ZnSnSb2 [I-42d]
functional: HSE06
calculated band gap: 0.58 eV
lab value: band gap 0.4 eV